ZnO [F-43m]; PET-MAD-S 1.6+D3(BJ) (machine-learned potential); mean atomic volume: 12 A^3/atom [observed: ZnO (P63mc): volume 11.90 Å³/atom (293 K, diffraction)]
Ti2NbSi6 [C222, No. 21]; MACE-MPA-0 (machine-learned potential); mean atomic volume: 14 A^3/atom
NiCoB [Ima2, No. 46], -1.5% (001) biaxial strain; MACE-MPA-0 (machine-learned potential); mean atomic volume: 9 A^3/atom
GeSi5 [P3m1, No. 156]; GFN1-xTB (tight binding); mean atomic volume: 22 A^3/atom